Si₃Ge₂Sn (#44), (100)-oriented surface, 4.0 Å film with H-terminated surfaces
functional: PBEsol
theoretical energy gap: 1.45 eV

KO₃Cl phase II, (112̄0)-oriented surface, slab thickness = 17.1 Å
functional: HSE06@PBE
theoretical energy gap: 6.65 eV
measured: bulk KO3Cl (P21/m): band gap = 8.0 eV (reflection and photoemission yield spectra)

β-KBiS₂, (112̄0)-oriented surface, slab thickness = 6.2 Å
functional: HSE06@PBE
theoretical energy gap: 1.37 eV
measured: bulk KBiS2 (R-3m): band gap = 1.55 eV (powder, diffuse reflectance)

Zr-Ir compound Zr₂Ir (#140), (101)-oriented surface, slab thickness = 6.4 Å
functional: optB88-vdW
theoretical energy gap: 0.00 eV
measured: bulk Zr2Ir (I4/mcm): band gap = 0 eV (a metal, no gap)